Computed values

Co4NiRu [P-6] was studied in r²SCAN, where its magnetic moment per atom equals 1.49 μB per atom.
Measurements on AgBiTe2 (rocksalt (B1), Fm-3m) find a band gap of 0.3 eV. Within r²SCAN+rVV10, AgBiTe₂ [Fd3̄m, cubic] is found to have a computed bandgap of 0.11 eV.
Experiment gives UCuAs2 (P4/nmm) a net moment of 0.318 μB/atom (by magnetic measurements, on a single crystal). UCuAs₂ [P4/nmm, tetragonal] was studied in r²SCAN, where its magnetic moment per atom equals 0.00 μB per atom.
As measured, Li3Sb (Fm-3m) has a band gap of 1.25 eV (β). Within HSEsol, beta-Li₃Sb is found to have a computed bandgap of 1.21 eV.